Simulation summary

According to PBEsol, O8Ti3Zr [P-4m2, No. 115] (under uniaxial strain of +1.5% in the [110] direction) has a lattice parameter along the a axis of 3.845 Å, a lattice parameter c of 9.809 Å, a density of 4.156 g/cm3, an average nearest-neighbor distance of 1.966 Å, a minimum first-shell coordination distance d_min of Zr of 2.014 Å and a maximum distance from Zr to its first-shell neighbors of 2.187 Å.

According to PBEsol, Ga3P2As [Cm] (Imm2 order) has a lattice parameter along the a axis of 6.747 Å, a b-axis lattice constant of 11.69 Å, a lattice parameter c of 6.748 Å, a density of 4.584 g/cm3 and an average nearest-neighbor distance of 2.367 Å.

At the r2SCAN level, CdHgTe2 [Pmc21, No. 26] (under uniaxial strain of +3.6% in the [100] direction) shows a lattice parameter along the a axis of 4.810 Å, a b-axis lattice constant of 7.878 Å, a lattice parameter c of 7.557 Å, a density of 6.590 g/cm3, an average nearest-neighbor distance of 2.838 Å and a minimum first-shell coordination distance d_min of Cd of 2.838 Å.

At the PBE+D3(BJ) level, TaW3S7Se [P3m1] shows a lattice parameter along the a axis of 3.206 Å, a lattice parameter c of 24.31 Å, a density of 7.950 g/cm3, an average nearest-neighbor distance of 2.433 Å, a minimum first-shell coordination distance d_min of W of 2.409 Å and a maximum distance from W to its first-shell neighbors of 2.530 Å.

At the PBE+D3(BJ) level, Al2Ga5InSe8 [P3m1, No. 156] (-3% equibiaxial strain in (0001)) shows a lattice parameter along the a axis of 3.681 Å, a lattice parameter c of 32.81 Å, a density of 4.957 g/cm3, an average nearest-neighbor distance of 2.468 Å, a minimum first-shell coordination distance d_min of Ga of 2.448 Å and a maximum distance from Ga to its first-shell neighbors of 2.606 Å.

At the PBE level, La2NiIn8 [P4/mmm] shows a lattice parameter along the a axis of 4.725 Å and a lattice parameter c of 12.50 Å.

According to PBEsol, Au3Si2Zn3 [Pmmm, No. 47] (under 8 GPa) has a lattice parameter along the a axis of 3.975 Å, a b-axis lattice constant of 3.936 Å, a lattice parameter c of 7.532 Å, a density of 11.88 g/cm3, an average nearest-neighbor distance of 2.711 Å and a mean Au-site bond distance (CN = 12) of 2.758 Å.

According to r2SCAN, Hf3N4O6Ti3 [Cm, No. 8] (+2.4% equibiaxial strain in (001)) has a lattice parameter along the a axis of 10.33 Å, a b-axis lattice constant of 4.012 Å, a lattice parameter c of 10.09 Å, a density of 6.600 g/cm3, an average nearest-neighbor distance of 2.004 Å and a minimum first-shell coordination distance d_min of Hf of 2.062 Å.

According to PBEsol, CoNiSi4 [R-3m, No. 166] has a lattice parameter along the a axis of 3.768 Å, a lattice parameter c of 37.07 Å, a density of 5.026 g/cm3, an average nearest-neighbor distance of 2.281 Å, a minimum first-shell coordination distance d_min of Si of 2.247 Å and a maximum distance from Si to its first-shell neighbors of 2.671 Å.

At the PBE level, C2Fe5Si [Fmm2, No. 42] shows a lattice parameter along the a axis of 7.855 Å, a b-axis lattice constant of 7.867 Å and a lattice parameter c of 9.629 Å.

At the PBE level, monoclinic AlNbO4 [C2/m] (+0.5% uniaxial strain along [100]) shows a lattice parameter along the a axis of 12.31 Å, a b-axis lattice constant of 3.783 Å, a lattice parameter c of 6.532 Å, a density of 4.221 g/cm3, an average nearest-neighbor distance of 1.871 Å and a minimum first-shell coordination distance d_min of Al of 1.867 Å. Measurements on AlNbO4 (C2/m) find a = 12.156, b = 3.735, c = 6.489 Å (X-ray powder diffraction, on the paper's own axes).

At the PBEsol level, HfTiO4 [I-4m2] (at 12 GPa) shows a lattice parameter along the a axis of 3.838 Å, a lattice parameter c of 9.649 Å, a density of 6.783 g/cm3, an average nearest-neighbor distance of 1.943 Å, a minimum first-shell coordination distance d_min of Ti of 1.931 Å and a maximum distance from Ti to its first-shell neighbors of 1.944 Å. In experiments on HfTiO4 (Pbcn) at ambient pressure, the density is 7.21 g/cm³.

At the PBE+U level, Fe5NaO8 [R-3m, No. 166] shows a lattice parameter along the a axis of 6.020 Å and a lattice parameter c of 14.89 Å.

At the PBE+U level, Sr2Sc2CoO6 [Cmce] shows a lattice parameter along the a axis of 5.118 Å, a b-axis lattice constant of 21.68 Å and a lattice parameter c of 5.829 Å.

According to PBEsol, Al3Ga2N6Y [P3m1, No. 156] (-1.2% equibiaxial strain in (0001)) has a lattice parameter along the a axis of 2.976 Å, a lattice parameter c of 14.79 Å, a density of 5.760 g/cm3, an average nearest-neighbor distance of 2.089 Å, a minimum first-shell coordination distance d_min of Y of 2.290 Å and a maximum distance from Y to its first-shell neighbors of 2.292 Å.

At the PBEsol level, cubic perovskite AlBiO3 [Pm-3m, No. 221] (under 4 GPa) shows a lattice parameter along the a axis of 3.731 Å, a density of 9.082 g/cm3, an average nearest-neighbor distance of 2.020 Å, a minimum first-shell coordination distance d_min of Bi of 2.638 Å, a maximum distance from Bi to its first-shell neighbors of 2.638 Å and a (V − V_0)/V_0 of -1.855 %. Experiment gives AlBiO3 (perovskite, R3c) at ambient pressure a density of 8.201 g/cm³ (from unit-cell volume).

According to r²SCAN+rVV10, SnReSe2Te2 [Pm] has a lattice parameter along the a axis of 6.082 Å, a b-axis lattice constant of 3.504 Å, a lattice parameter c of 7.286 Å, a density of 7.712 g/cm3, an average nearest-neighbor distance of 2.606 Å and a β (conventional cell) of 95.27 degrees.

According to PBEsol, C2SiTi [R3m, No. 160] (under uniaxial strain of +0.8% in the [11-20] direction) has a lattice parameter along the a axis of 3.170 Å, a lattice parameter c of 15.96 Å, a density of 3.568 g/cm3, an average nearest-neighbor distance of 1.927 Å, a minimum first-shell coordination distance d_min of C of 1.900 Å and a maximum distance from C to its first-shell neighbors of 2.067 Å.

At the PBE level, Co4NiSi4V3 [Pm, No. 6] (-1.6% equibiaxial strain in (001)) shows a lattice parameter along the a axis of 5.769 Å, a b-axis lattice constant of 3.510 Å, a lattice parameter c of 6.942 Å, a density of 6.610 g/cm3, an average nearest-neighbor distance of 2.311 Å and a minimum first-shell coordination distance d_min of V of 2.484 Å.

At the PBE level, Mg3O4Zn [Imm2, No. 44] (under uniaxial strain of -1% in the [100] direction) shows a lattice parameter along the a axis of 3.479 Å, a b-axis lattice constant of 8.608 Å, a lattice parameter c of 6.105 Å, a density of 3.674 g/cm3, an average nearest-neighbor distance of 2.019 Å and a minimum first-shell coordination distance d_min of Mg of 2.011 Å.

At the PBEsol level, O2Sr [I4/mmm, No. 139] shows a lattice parameter along the a axis of 3.523 Å, a lattice parameter c of 6.633 Å, a density of 4.825 g/cm3, an average nearest-neighbor distance of 1.850 Å and a shortest Sr nearest-neighbor distance of 2.573 Å. Experiment gives it a = 5.03 Å (CaC2 type, larger face-centred tetragonal cell) and a density of 4.78 g/cm³.

At the PBE level, Al4Mn3Si2 [C2, No. 5] shows a lattice parameter along the a axis of 4.558 Å, a b-axis lattice constant of 7.827 Å, a lattice parameter c of 12.93 Å and a β (conventional cell) of 99.90 degrees.

According to PBEsol, CaF4Pb [R-3m, No. 166] (-2% equibiaxial strain in (0001)) has a lattice parameter along the a axis of 3.931 Å, a lattice parameter c of 20.07 Å, a density of 5.999 g/cm3, an average nearest-neighbor distance of 2.383 Å, a minimum first-shell coordination distance d_min of Ca of 2.346 Å and a maximum distance from Ca to its first-shell neighbors of 2.390 Å.

According to PBEsol, HfO4Sn [R-3m, No. 166] (under 15 GPa) has a lattice parameter along the a axis of 3.460 Å, a lattice parameter c of 17.69 Å, a density of 9.806 g/cm3, an average nearest-neighbor distance of 2.135 Å, a minimum first-shell coordination distance d_min of Sn of 2.138 Å and a maximum distance from Sn to its first-shell neighbors of 2.203 Å.

According to r2SCAN, SrZrO3 [Pnma] has a lattice parameter along the a axis of 5.844 Å, a b-axis lattice constant of 8.218 Å, a lattice parameter c of 5.801 Å, a density of 5.408 g/cm3, an average nearest-neighbor distance of 2.187 Å and a minimum first-shell coordination distance d_min of Sr of 2.528 Å. When SrZrO3 (Pnma) is measured, a = 4.1 Å (perovskite, on the paper's own axes) and the density is 5.48 g/cm³.

According to PBE+D3(BJ), AlCl3 [C2/m, No. 12] (-2.4% equibiaxial strain in (001)) has a lattice parameter along the a axis of 5.799 Å, a b-axis lattice constant of 10.04 Å, a lattice parameter c of 6.219 Å, a density of 2.569 g/cm3, an average nearest-neighbor distance of 2.314 Å and a minimum first-shell coordination distance d_min of Cl of 2.314 Å. Measurements on AlCl3 (C2/m) find a = 5.914, b = 10.234, c = 6.148 Å (diffraction structure refinement, on the paper's own axes). Measurements on unstrained AlCl3 (C2/m) find a density of 2.48 g/cm³ (298 K).

At the PBE+D3(BJ) level, CuO [P63/mmc] (at 1 GPa) shows a lattice parameter along the a axis of 3.203 Å, a lattice parameter c of 16.59 Å, a density of 5.377 g/cm3, an average nearest-neighbor distance of 1.850 Å, a minimum first-shell coordination distance d_min of O of 1.849 Å and a maximum distance from O to its first-shell neighbors of 1.850 Å. In the lab, CuO (tenorite, C2/c) at ambient pressure shows a density of 6.515 g/cm³ (from X-ray cell).

At the PBEsol level, BaLaFe2O6 [Fm-3m] (spins ferromagnetic) shows a lattice parameter along the a axis of 7.731 Å, a density of 6.956 g/cm3 and an average nearest-neighbor distance of 2.093 Å.

At the rVV10 level, Bi2GeTe4 [R3m, No. 160] (+3% equibiaxial strain in (0001)) shows a lattice parameter along the a axis of 4.556 Å, a lattice parameter c of 40.96 Å, a density of 6.774 g/cm3, an average nearest-neighbor distance of 3.107 Å, a minimum first-shell coordination distance d_min of Ge of 2.950 Å and a maximum distance from Ge to its first-shell neighbors of 2.950 Å. Experiment gives unstrained Bi2GeTe4 (trigonal, R-3m) a density of 7.512 g/cm³ (calculated from X-ray cell).

At the PBE+D3(BJ) level, BiSSb3Te5 [R3m, No. 160] shows a lattice parameter along the a axis of 4.237 Å, a lattice parameter c of 58.67 Å, a density of 6.795 g/cm3 and an average nearest-neighbor distance of 2.986 Å.

According to rev-vdW-DF2, Mo2STe7W2 [Pm, No. 6] (under uniaxial strain of -2% in the [100] direction) has a lattice parameter along the a axis of 5.915 Å, a b-axis lattice constant of 3.504 Å, a lattice parameter c of 14.06 Å, a density of 8.459 g/cm3, an average nearest-neighbor distance of 2.642 Å and a minimum first-shell coordination distance d_min of S of 2.398 Å.

At the PBEsol level, parkerite-type Bi2Pd3Se2 (+2% equibiaxial strain in (010)) shows a lattice parameter along the a axis of 11.93 Å, a b-axis lattice constant of 8.240 Å, a lattice parameter c of 8.554 Å, a density of 9.749 g/cm3, an average nearest-neighbor distance of 2.565 Å and a minimum first-shell coordination distance d_min of Bi of 2.790 Å. Experimentally, Bi2Pd3Se2 (monoclinic parkerite-type, C2/m) has a = 11.74, b = 8.434, c = 8.416 Å (single crystal, 296 K, single-crystal XRD, on the paper's own axes).